Simulation summary

Mn3NbTa2 in #123
functional: r²SCAN
shear modulus of elasticity: 121 GPa
Young's modulus E: 312 GPa
transverse contraction ratio: 0.29
volumetric mass density: 12.1 g/cc
K: 246 GPa
A^U: 0.57

Ge2Sb2Y5 in #64
functional: r2SCAN+rVV10
shear modulus of elasticity: 38.3 GPa
Young's modulus E: 96.9 GPa
transverse contraction ratio: 0.27
volumetric mass density: 5.86 g/cc
K: 68.4 GPa
A^U: 0.84

Ba7LaRh3 in #160
functional: r2SCAN+rVV10
shear modulus of elasticity: 6.8 GPa
Young's modulus E: 17.5 GPa
transverse contraction ratio: 0.29
volumetric mass density: 4.83 g/cc
K: 12.9 GPa
A^U: 1.4

Ca4Ag3Si in R-3m
functional: r²SCAN
shear modulus of elasticity: 24.5 GPa
Young's modulus E: 61.9 GPa
transverse contraction ratio: 0.26
volumetric mass density: 4.35 g/cc
K: 43.3 GPa
A^U: 0.28

Cu2HgGeTe2Se2 in C2
functional: r2SCAN+rVV10
shear modulus of elasticity: 23.0 GPa
Young's modulus E: 61.2 GPa
transverse contraction ratio: 0.33
volumetric mass density: 6.64 g/cc
K: 60.0 GPa
A^U: 0.93

KMnSb in P4/nmm
functional: r2SCAN+rVV10
shear modulus of elasticity: 17.1 GPa
Young's modulus E: 42.7 GPa
transverse contraction ratio: 0.25
volumetric mass density: 4.13 g/cc
K: 28.1 GPa
A^U: 0.78

Ca3PbI8 in R-3m
functional: r2SCAN+rVV10
shear modulus of elasticity: 7.4 GPa
Young's modulus E: 18.8 GPa
transverse contraction ratio: 0.28
volumetric mass density: 4.52 g/cc
K: 13.6 GPa
A^U: 0.59

GaLa2P in #63
functional: r2SCAN+rVV10
shear modulus of elasticity: 33.9 GPa
Young's modulus E: 86.3 GPa
transverse contraction ratio: 0.27
volumetric mass density: 5.55 g/cc
K: 63.4 GPa
A^U: 0.61

MgRh4Sc2Y in #166
functional: r²SCAN
shear modulus of elasticity: 55.0 GPa
Young's modulus E: 145 GPa
transverse contraction ratio: 0.32
volumetric mass density: 7.54 g/cc
K: 134 GPa
A^U: 0.05

Au2GeP2 in #12
functional: r²SCAN
shear modulus of elasticity: 21.5 GPa
Young's modulus E: 59.8 GPa
transverse contraction ratio: 0.39
volumetric mass density: 9.05 g/cc
K: 91.1 GPa
A^U: 7.2

Ba2Pd6SiP in R-3m
functional: r²SCAN
shear modulus of elasticity: 28.2 GPa
Young's modulus E: 77.5 GPa
transverse contraction ratio: 0.37
volumetric mass density: 7.85 g/cc
K: 101 GPa
A^U: 0.50

Ag2BaCa2 in #11
functional: r²SCAN
shear modulus of elasticity: 8.6 GPa
Young's modulus E: 23.2 GPa
transverse contraction ratio: 0.35
volumetric mass density: 4.24 g/cc
K: 25.4 GPa
A^U: 1.4

ZnC2O4·4H2O in #152
functional: r2SCAN+rVV10
shear modulus of elasticity: 5.4 GPa
Young's modulus E: 14.9 GPa
transverse contraction ratio: 0.38
volumetric mass density: 2.11 g/cc
K: 19.8 GPa
A^U: 0.81

Ge4IrPt2 in #12
functional: r²SCAN
shear modulus of elasticity: 72.3 GPa
Young's modulus E: 187 GPa
transverse contraction ratio: 0.29
volumetric mass density: 12.2 g/cc
K: 143 GPa
A^U: 0.91

InTi5Zn2 in #139
functional: r²SCAN
shear modulus of elasticity: 58.8 GPa
Young's modulus E: 150 GPa
transverse contraction ratio: 0.27
volumetric mass density: 5.98 g/cc
K: 110 GPa
A^U: 1.7

NbMoAl6 in P4/mmm
functional: r²SCAN
shear modulus of elasticity: 110 GPa
Young's modulus E: 262 GPa
transverse contraction ratio: 0.19
volumetric mass density: 4.74 g/cc
K: 142 GPa
A^U: 0.29

Mg2CrTa2O8 in P-1
functional: r2SCAN+U
shear modulus of elasticity: 62.1 GPa
Young's modulus E: 160 GPa
transverse contraction ratio: 0.29
volumetric mass density: 6.62 g/cc
K: 117 GPa
A^U: 0.86

spinel Cr2O4Zn
functional: r2SCAN+U
shear modulus of elasticity: 78.7 GPa
Young's modulus E: 209 GPa
transverse contraction ratio: 0.33
volumetric mass density: 5.36 g/cc
K: 199 GPa
A^U: 0.22
measured: density 5.3 g/cm³ (cubic, 288 K), bulk modulus 183.1 GPa (spinel)

BaAg2GeSe2S2 in C2
functional: r2SCAN+rVV10
shear modulus of elasticity: 17.5 GPa
Young's modulus E: 46.4 GPa
transverse contraction ratio: 0.32
volumetric mass density: 5.42 g/cc
K: 39.9 GPa
A^U: 0.73

As3SeY4 in #139
functional: r²SCAN
shear modulus of elasticity: 57.7 GPa
Young's modulus E: 141 GPa
transverse contraction ratio: 0.22
volumetric mass density: 5.60 g/cc
K: 83.3 GPa
A^U: 0.56

Cs2H6NaRh in #164
functional: r²SCAN
shear modulus of elasticity: 7.3 GPa
Young's modulus E: 18.2 GPa
transverse contraction ratio: 0.25
volumetric mass density: 3.41 g/cc
K: 11.8 GPa
A^U: 3.2

TiRuPtGa in I-4m2
functional: r²SCAN
shear modulus of elasticity: 98.0 GPa
Young's modulus E: 257 GPa
transverse contraction ratio: 0.31
volumetric mass density: 11.9 g/cc
K: 224 GPa
A^U: 0.45

marcasite-type OsTe2
functional: r²SCAN
shear modulus of elasticity: 85.4 GPa
Young's modulus E: 210 GPa
transverse contraction ratio: 0.23
volumetric mass density: 10.6 g/cc
K: 129 GPa
A^U: 0.41

Cs4HgSb2 in #166
functional: r2SCAN+rVV10
shear modulus of elasticity: 4.4 GPa
Young's modulus E: 11.8 GPa
transverse contraction ratio: 0.34
volumetric mass density: 4.33 g/cc
K: 11.8 GPa
A^U: 1.3

Ag2InGeSe4 in Pmn21
functional: r2SCAN+rVV10
shear modulus of elasticity: 12.5 GPa
Young's modulus E: 34.5 GPa
transverse contraction ratio: 0.38
volumetric mass density: 5.62 g/cc
K: 44.6 GPa
A^U: 0.71

CoMoPtV in #47
functional: r²SCAN
shear modulus of elasticity: 128 GPa
Young's modulus E: 326 GPa
transverse contraction ratio: 0.27
volumetric mass density: 12.3 g/cc
K: 239 GPa
A^U: 0.91

HfTaIr6 in P4/mmm
functional: r²SCAN
shear modulus of elasticity: 201 GPa
Young's modulus E: 499 GPa
transverse contraction ratio: 0.24
volumetric mass density: 20.9 g/cc
K: 325 GPa
A^U: 0.39

Sb3SiZr2 in #115
functional: r²SCAN
shear modulus of elasticity: 62.0 GPa
Young's modulus E: 154 GPa
transverse contraction ratio: 0.24
volumetric mass density: 7.18 g/cc
K: 101 GPa
A^U: 0.42

C2SSbV4 in #187
functional: r²SCAN
shear modulus of elasticity: 73.5 GPa
Young's modulus E: 190 GPa
transverse contraction ratio: 0.29
volumetric mass density: 6.37 g/cc
K: 150 GPa
A^U: 0.17

Cu4KS3 in #123
functional: r²SCAN
shear modulus of elasticity: 21.4 GPa
Young's modulus E: 56.5 GPa
transverse contraction ratio: 0.32
volumetric mass density: 4.68 g/cc
K: 52.4 GPa
A^U: 0.51
measured: density 4.565 g/cm³ (tetragonal, X-ray density)

C9H9FN2O in P-1
functional: r2SCAN+rVV10
shear modulus of elasticity: 7.5 GPa
Young's modulus E: 19.5 GPa
transverse contraction ratio: 0.29
volumetric mass density: 1.51 g/cc
K: 13.1 GPa
A^U: 7.8

MnRh2Ti3 in #123
functional: r²SCAN
shear modulus of elasticity: 72.9 GPa
Young's modulus E: 195 GPa
transverse contraction ratio: 0.34
volumetric mass density: 7.94 g/cc
K: 204 GPa
A^U: 0.03